Calculated properties

| formula | symmetry | system | measured | functional | remark | result |
|---|---|---|---|---|---|---|
| PbFe2TiO6 | R3 | - | - | LDA | - | maximum spin magnetic moment on a single atom 3.422 Bohr magnetons |
| orthorhombic Ga₂AsCl | Pmn2₁ | +2% biaxial strain in the (001) plane | - | r2SCAN | - | volume per atom 27.0 Å3/atom |
| 2H-WSe₂ | - | -1% biaxial strain in the (0001) plane | unstrained WSe2 (P63/mmc): smallest direct gap = 1.69 eV (0 K, reflectance of the A exciton) | rev-vdW-DF2 | - | calculated minimum direct band gap 1.639 eV |
| orthorhombic HfSn₃S₈ | Cmmm | at 1.5 GPa | - | PBEsol | - | volume per atom 21.8 Å3/atom |
| pyrochlore-type In₂Si₂O₇ | - | on the lattice of In2Ge2O7 | - | PBE | - | calculated E_gap 0.98 eV |
| HfZr2O6 | Immm | - | - | LDA | doubtful: it includes the strain energy of another functional's geometry | ΔHf -4.03 eV per atom |
| InTe | - | sheet | - | LDA | - | VBM depth below vacuum 5.62 eV |
| AlB3N4 | P3m1 | -2% biaxial strain in the (11-20) plane | - | HSE06 | - | calculated minimum direct band gap 6.520 eV |
| hexagonal CuCo₂ | P6̄m2 | - | - | MACE-MPA-0 (machine-learned potential) | - | elastic modulus C44 55.45 GPa; Voigt-Reuss-Hill Poisson ratio ν_VRH 0.315; longitudinal sound velocity vl (polycrystalline) 5.443 km s⁻¹; isotropic aggregate VS 2.829 km s⁻¹; elastic Debye temperature θD 420.1 K |
| delafossite CuInO2 | R-3m | - | volume = 13.60 Å³/atom (diffraction) | AM05 | - | volume per atom 14.0 Å3/atom |
| tetragonal Li₂BiSbO₆ | P4/m | - | - | MACE-MPA-0 (machine-learned potential) | - | volume per atom 12.5 Å3/atom |
| orthorhombic Hg₂MgTe₃ | Imm2 | - | - | PBE | - | volume per atom 36.1 Å3/atom |
| rhombohedral Cd₅Zn₂SSe₆ | R3m | +3% biaxial strain in the (10-10) plane | - | PBEsol | - | average electron effective mass 0.06 m₀ |
| rhombohedral RuCo₃Si₈ | R3̄m | at 2 GPa | - | r2SCAN | - | lattice parameter a 3.742 Å; cell parameter along the c axis 38.41 Å; mass density 5.375 g/cc; nearest-neighbor distance averaged over all atoms 2.283 Å; shortest Si–neighbor distance in the first coordination shell 2.228 Å; distance from Si to its farthest first-shell neighbor 2.680 Å |
| trigonal ZnSiCl₆ | P3 | - | - | PBEsol+D3(BJ) | - | reciprocal of the direction-averaged inverse hole effective mass 3.425 m₀ |
| NdOBr | Cmme | -0.75% uniaxial strain along [100] | - | PBEsol | - | calculated E_gap 0.26 eV |